Calculated properties

formula & symmetry & theory & result & expt. \\
\hline
RaS$_2$ & C2/c & PBEsol & G$_H$ 10.84 GPa; VRH Young's modulus 29.56 GPa; Poisson's ratio ν$_H$ in the Hill approximation 0.364; longitudinal wave velocity of the polycrystalline aggregate 3.100 km s⁻¹; transverse elastic wave velocity in the polycrystal 1.434 km s⁻¹ & - \\
Mg3SnS4 & P4/mmm & HSE06 & G$_H$ 43.41 GPa; VRH Young's modulus 107.6 GPa; C$_{11}$ 120.8 GPa; C$_{12}$ 48.92 GPa; C$_{13}$ 33.35 GPa; C$_{33}$ 146.0 GPa & - \\
Cs$_2$CdO$_2$ & I4/mmm & MACE-MPA-0 (machine-learned potential) & G$_H$ 5.98 GPa; VRH Young's modulus 16.05 GPa; C$_{11}$ 20.01 GPa; C$_{12}$ 8.53 GPa; C$_{13}$ 17.31 GPa; C$_{33}$ 53.40 GPa & - \\
SrPt$_2$Ag$_3$ & P6/mmm & SevenNet-l3i5 (machine-learned potential) & G$_H$ 34.34 GPa; VRH Young's modulus 90.90 GPa; C$_{11}$ 109.8 GPa; C$_{12}$ 59.76 GPa; C$_{13}$ 66.53 GPa; C$_{33}$ 198.1 GPa & - \\
HfPtO$_4$ & I4$_1$md & SevenNet-l3i5 (machine-learned potential) & G$_H$ 68.77 GPa; VRH Young's modulus 186.7 GPa; C$_{11}$ 409.9 GPa; C$_{12}$ 32.19 GPa; C$_{13}$ 186.9 GPa; C$_{33}$ 362.8 GPa & - \\
coloradoite (HgTe) & - & PET-OMAD-S (machine-learned potential) & G$_H$ 8.70 GPa; VRH Young's modulus 24.23 GPa; C$_{11}$ 42.45 GPa; C$_{12}$ 34.89 GPa; C$_{44}$ 15.05 GPa; Poisson's ratio ν$_H$ in the Hill approximation 0.392 & shear modulus 14.7 GPa, Young's modulus 39.4 GPa (290 K, Hill average from single-crystal stiffnesses), C11 54.8 GPa (zincblende, 290 K), C12 36.76 GPa (single crystal, 290 K, ultrasonic), C44 22.2 GPa, Poisson's ratio 0.35 (290 K, Hill average from single-crystal stiffnesses) \\
In4P3Sb & Amm2 & PET-MAD-S 1.6+D3(BJ) (machine-learned potential) & G$_H$ 25.78 GPa; VRH Young's modulus 67.61 GPa; Poisson's ratio ν$_H$ in the Hill approximation 0.311; Vickers hardness H$_V$ from an empirical formula 3.893 GPa; longitudinal wave velocity of the polycrystalline aggregate 4.298 km s⁻¹; transverse elastic wave velocity in the polycrystal 2.249 km s⁻¹ & - \\
Tl$_2$SnMg$_2$Te$_4$ & C2/m & PET-OMAD-S (machine-learned potential) & G$_H$ 12.60 GPa; VRH Young's modulus 31.99 GPa; Poisson's ratio ν$_H$ in the Hill approximation 0.269; longitudinal wave velocity of the polycrystalline aggregate 2.516 km s⁻¹; transverse elastic wave velocity in the polycrystal 1.414 km s⁻¹; elastic-constant Debye temperature T$_D$ 147.9 K & - \\